First-principles data

BaIr₂P₂ in I4/mmm by Eliashberg theory (on r2SCAN's linear response, with PBEsol's spin-orbit correction) -> r2SCAN electronic specific heat coefficient γ, including any spin-orbit correction 9.46 mJ/(mol K²), superconducting transition temperature from anisotropic Eliashberg theory in r2SCAN, including any correction for spin-orbit coupling 2.7 K, λep 0.60, superconducting Tc within the isotropic approximation to Eliashberg theory 2.5 K, superconducting gap variation across the Fermi surface (r2SCAN, SOC-corrected where applicable) 40 %, London magnetic penetration depth of the defect-free crystal (r2SCAN plus any SOC correction) 62 nm; vs expt.: superconducting temperature 2.1 K (by resistivity and magnetisation, on a polycrystal)